DFT results

formula  space group  case  functional  calculated energy gap [eV]  experimental value
Y2GeSiO7  Cm  -  r2SCAN  5.1  -
CaMgCl4  C2/m  C2/m configuration, 50% heteroatomic pairs  HSE06  6.3  -
ordered W0.5Mo0.5N  Pmm2  ε_[100] = +1%, uniaxial  r2SCAN  0.0  -
ordered W0.5Mo0.5S1.75Se0.25  P3m1  -0.5% (0001) biaxial strain  HSE06@PBE  1.2  -
HfCl3  P63/mcm  pressurized to 1 GPa  LDA  0.0  -
TaVMoO8  Cm  ε_[001] = -1%, uniaxial  r2SCAN  1.4  -
SeS2  C2  -1% (010) biaxial strain  PBE+D3(BJ)  1.3  -
HInO2  Pmn21  ε_[001] = +3%, uniaxial  HSE06@PBE  3.4  HInO2 (Pmn21): optical gap 3.7 eV (at an unstated temperature, by diffuse reflectance, on a powder)
Ba4AlFeNb2O12  Amm2  ε_[010] = +1.5%, uniaxial  vdW-DF-cx  0.2  -
ordered MoS1.75Se0.25  Cm  -  PBE+D3(BJ)  0.7  -
GaAl5As6  Pmm2  (001) biaxial strain, ε∥ = +3%, ε⊥ = 0  PBE+D4  0.9  -
CuSe  Cmcm  -  vdW-DF-C09  0.0  -